Hf2Zr2SSe7 (P3m1), -1.5% biaxial strain in the (0001) plane
functional: rev-vdW-DF2
volume: 24.1 Å^3/atom

K2CeF6 (P-62m, #189)
functional: PBEsol
Hill-averaged shear modulus GH: 20.58 GPa
Young's modulus E in the Hill approximation: 53.95 GPa
C11: 74.49 GPa
C12: 37.49 GPa
C13: 21.81 GPa

HgMoF6 (P6_3/mmc, #194)
functional: PET-OMat-S (machine-learned potential)
remark: doubtful: it relaxed to a cell whose proportions differ from the given one's by over 8%
volume: 24.9 Å^3/atom

Mo2As3 (C2/m), +1% uniaxial strain along [001]
functional: r²SCAN
lattice constant a: 13.52 Å
b-axis lattice constant: 3.251 Å
length of lattice vector c: 9.761 Å
density ρ: 7.898 g/cm^3
average distance from each atom to its closest neighbor: 2.511 Å
shortest bond length from As to its first coordination sphere: 2.478 Å
lab value: Mo2As3 (C2/m): b = 3.235, c = 9.643 Å (quoted from ICSD 43184, on the paper's own axes)